DFT results

Formula, Symmetry, System, Method, Remark, Result, experimental value
tetragonal MgZnSiAl2, I4mm, -, TASK, -, reflectance at 589 nm 36.14 %; refractive index at 589 nm 3.649; extinction coefficient at 589 nm 1.115; extinction coefficient at 193 nm 2.490, -
beta-Zn2V2O7, -, -1.5% (001) biaxial strain, HSE06 hybrid DFT, -, theoretical band gap 3.9 eV, -
monoclinic PdSe2, P2_1/c, -2% (010) biaxial strain, optB88-vdW, -, volume 22 Å³/atom, unstrained PdSe2 (Pbca): volume = 21.20 Å³/atom (diffraction)
orthorhombic Pd3Cu3Au2, Cmmm, +2% (001) biaxial strain, LAK, -, density of states within about 0.2 eV of the Fermi level 0.369 states/eV per atom, -
tetragonal TiNi6Bi, P4/mmm, -, MACE-MPA-0 (machine-learned potential), -, shear modulus (Hill average) 74.98 GPa; Young's modulus (Hill average) 194.4 GPa; elastic constant C11 267.4 GPa; elastic constant C12 120.3 GPa; elastic constant C13 111.2 GPa; elastic constant C33 219.0 GPa, -
tetragonal CaAu2Sn7, I4/mmm, -, LDA (VWN), -, density of states within about 0.2 eV of the Fermi level 0.477 states/eV per atom, -
trigonal TaSn3S8, P-3m1, -, MS2, doubtful: it includes the strain energy of another functional's geometry, formation energy -0.6 eV/atom, -
Mo3Hg, Pm-3n, -, r2SCAN meta-GGA, -, bulk modulus 235 GPa, -
rhombohedral Mg3La4Sn, R-3m, in the Mg3Y4Sn lattice, DFT (PBEsol), -, density of states within about 0.2 eV of the Fermi level 0.809 states/eV per atom, -
monoclinic P2SSe2, C2/m, at 0.5 GPa, rev-vdW-DF2, doubtful: the gap is so narrow that the bands may be inverted, hole mass (harmonic mean over directions) 0.305 m_e, -
tetragonal WCo2Ni, P4/mmm, "uniaxially strained by +2.4% along [001], zero transverse strain", BEEF-vdW, -, "mean Fermi velocity 2.195 10⁵ m/s; energy relative to the unstrained cell 7.408 meV/atom; uniaxial stress, positive in tension 8.501 GPa", -
Sr3Ca3HfO8, C2/m, -1% uniaxial strain along [001], r2SCAN meta-GGA, -, volume 16 Å³/atom, -
Mg2MnCdSeTe3, Pm, on the lattice of Mg2CdHgSeTe3, rSCAN, -, net magnetic moment 0.6 μB/atom, -
triclinic C18H10Cl2O2S2, P-1, at 1 GPa, r2SCAN50, -, theoretical band gap 4.3 eV, "C18H10Cl2O2S2 (P-1) at ambient pressure: optical gap = 2.08 eV (295 K, optical spectroscopy)"
rhombohedral MgNiSn2O6, R3, ferromagnetic configuration, r2SCAN meta-GGA, -, lattice constant a 5.255 Å; lattice constant c 14.03 Å; density 6.180 g/cm³; mean distance to the nearest neighbour 2.037 Å, -
EuHg, R-3m, -, DFT (PBEsol), -, formation energy -0.4 eV/atom, -
orthorhombic Sc4AsTeSeS, Imma, "Imma chemical order, 100% hetero-pairs", BEEF-vdW, -, theoretical band gap 0.0 eV, -
tetragonal Si5C3, P-4m2, -, GFN1-xTB (tight binding), -, density of states within about 0.2 eV of the Fermi level 0.406 states/eV per atom, -
orthorhombic CoPt2Cu3, Pmmm, +1% (001) biaxial strain, r2SCAN meta-GGA, -, net magnetic moment 0.4 μB/atom, -
rhombohedral MgMn4S3Se2, R3m, -, DFT (PBEsol), not the ground state; without LO-TO splitting, highest zone-center phonon frequency 338 cm-1, -
trigonal TlCdCrCl6, P312, -, DFT (PBEsol), -, net magnetic moment 0.3 μB/atom, -
orthorhombic InAlNAs, Pmm2, -, r2SCAN meta-GGA, -, density of states within about 0.2 eV of the Fermi level 0.223 states/eV per atom; mean Fermi velocity 6.653 10⁵ m/s, -
tetragonal Ni3Cd, I4/mmm, -, PBEsol+DMFT, -, largest lasting moment of a d shell in the paramagnet 0.275 μB; largest instantaneous moment of a d shell 0.990 μB; mass enhancement of the quasiparticles 2.234, -
orthorhombic ScCoC2, Amm2, -, HSE06 hybrid DFT, doubtful: it includes the strain energy of another functional's geometry, formation energy -0.3 eV/atom, -
orthorhombic Ga4BPAs4, Imm2, +2% (100) biaxial strain, PET-OMAD-S (machine-learned potential), -, "energy relative to the unstrained cell 7.978 meV/atom; mean in-plane stress, positive in tension 3.133 GPa", -
tetragonal Fe2CoGe, P4/mmm, -, HSE06 hybrid DFT, doubtful, lowest optical phonon at the zone centre (negative if imaginary) 172.9 cm⁻¹, -
tetragonal ordered PbS0.5Se0.5, I4_1/amd, -, PET-OMat-S (machine-learned potential), -, formation energy -0.6 eV/atom, -
rhombohedral Li7BiO6, R3, in the Li7NbO6 lattice, r2SCAN meta-GGA, doubtful, hole mass (harmonic mean over directions) 3.016 m_e, -
tetragonal Li4Cu3, I4/mmm, -, PET-OMat-S (machine-learned potential), -, shear modulus (Hill average) 15.76 GPa; Young's modulus (Hill average) 41.17 GPa; elastic constant C11 57.72 GPa; elastic constant C12 17.07 GPa; elastic constant C13 29.73 GPa; elastic constant C33 51.40 GPa, -
hexagonal Ti3Pd13, P-6m2, -, PBEsol+DMFT, -, largest lasting moment of a d shell in the paramagnet 0.128 μB; largest instantaneous moment of a d shell 1.593 μB; mass enhancement of the quasiparticles 1.121, -
Ba3ZrTi2O9, Amm2, at 12 GPa, rigid-ion Morse (force field), -, volume 13 Å³/atom, -
orthorhombic ordered Rb0.5Na2.5As, Immm, -1% (010) biaxial strain, HSE06 hybrid DFT, -, longest distance from Rb to its first shell of neighbours 3.787 Å; strain normal to the (010) plane 0.325 %, -